First-principles data

HSE06 run on trigonal AlO3Sn (space group P-31m, trigonal) finished: calculated Eg (direct) = 3.536 eV
HSEsol run on YLuO3 (space group R3c), (11-20) surface, 8.5 Å film finished: calculated Eg (direct) = 4.640 eV
vdW-DF-cx run on tetragonal BGeNaO4 (1 0 0) (space group I-4, tetragonal), 4.8 Å thin film finished: calculated Eg (direct) = 3.898 eV
HISS run on orthorhombic C2KRb (0 1 0) (space group Pnma, orthorhombic), 11.4 Å thin film finished: calculated Eg (direct) = 4.087 eV
HSE12s run on GaAl2As2Sb (space group Imm2) finished: calculated Eg (direct) = 1.666 eV
HSE06 run on Cs2PdHgCl6 (space group I4/mmm), (100) surface, 3.7 Å film finished: calculated Eg (direct) = 2.953 eV
HSEsol run on orthorhombic S3SeZr2 (space group Pmn2_1, orthorhombic) finished: calculated Eg (direct) = 1.538 eV
SCAN run on orthorhombic lithium zirconium oxide (1 0 0) (space group Cmmm, orthorhombic), 10.5 Å thin film finished: calculated Eg (direct) = 3.096 eV [measured: bulk Li2ZrO3 (C2/c): smallest direct gap 5.5 eV (powder, UV-vis diffuse reflectance)]
HSE06+D3(BJ) run on monoclinic Hf2S10SnTi2 (space group C2/m, monoclinic), sheet, 2-layer slab finished: calculated Eg (direct) = 1.645 eV, hole effective mass mh* harmonically averaged over directions = 0.326 m_e
HSE06 run on orthorhombic Al2AsP (space group Pmn2_1, orthorhombic) finished: calculated Eg (direct) = 2.349 eV
HSE06 run on monoclinic AsAuTe4 (0 1 0) (space group C2/m, monoclinic), 6.3 Å thin film finished: calculated Eg (direct) = 0.277 eV
HSE06 run on orthorhombic CSi2Sn (space group Fmm2, orthorhombic) finished: calculated Eg (direct) = 0.468 eV, hole effective mass mh* harmonically averaged over directions = 0.271 m_e
vdW-DF3-opt2 run on tetragonal Ga3In2P5 (1 0 0) (space group I-4m2, tetragonal), 5.9 Å thin film finished: calculated Eg (direct) = 0.796 eV [measured: Ga0.6In0.4P (alloy, F-43m): band gap 1.85 eV (approximate; 30-35 nm film made by In ion implantation of GaP(111) and annealing)]
r²SCAN+D3(BJ) run on monoclinic Mo3S3SeTe2 (space group Cm, monoclinic), sheet, 2-layer slab finished: calculated Eg (direct) = 0.515 eV
LDA run on tetragonal scheelite bismuth vanadium tetraoxide (1 0 1), 9.3 Å thin film finished: calculated Eg (direct) = 2.571 eV
HSE12s run on rhombohedral diindium trisulfide (space group R-3c, rhombohedral) finished: calculated Eg (direct) = 1.793 eV [measured: In2S3 (β, I41/amd): smallest direct gap 2.0 eV (300 K, optical)]
HISS run on LaVO4 (space group I41/a) finished: calculated Eg (direct) = 5.646 eV
HSE06 run on tetragonal Al4GaN5 (1 0 0) (space group I-4, tetragonal), 13.9 Å thin film finished: calculated Eg (direct) = 2.083 eV
LDA run on CaZn2Bi2 (space group P-3m1), (10-11) surface, 10.4 Å film (remark: doubtful: the gap is so narrow that the bands may be crossed or inverted) finished: calculated Eg (direct) = 0.341 eV
HSE06 run on tetragonal Pb5S4Se (1 0 0) (space group I4/m, tetragonal), 9.4 Å thin film finished: calculated Eg (direct) = 1.652 eV
mBEEF run on Rb2NaRhCl6 (space group P-3m1), (10-10) surface, 6.0 Å film finished: calculated Eg (direct) = 2.562 eV
HSE06+D3 run on orthorhombic SiAs2 (space group Pbam), sheet, 2 layers finished: calculated Eg (direct) = 1.889 eV
HSEsol run on rhombohedral BiInSe2 (11-20) (space group R3m, rhombohedral), 4.2 Å thin film finished: calculated Eg (direct) = 2.294 eV
HSE06 run on triclinic CaO4Sb (space group P-1, triclinic) finished: calculated Eg (direct) = 4.543 eV